When ZnSO4 (Pnma) is measured, the volume is 11.48 Å³/atom (diffraction).
Task: estimate the PBE result for ZnSO4 (space group No. 82).
Answer: mean atomic volume 15.9 Å³/atom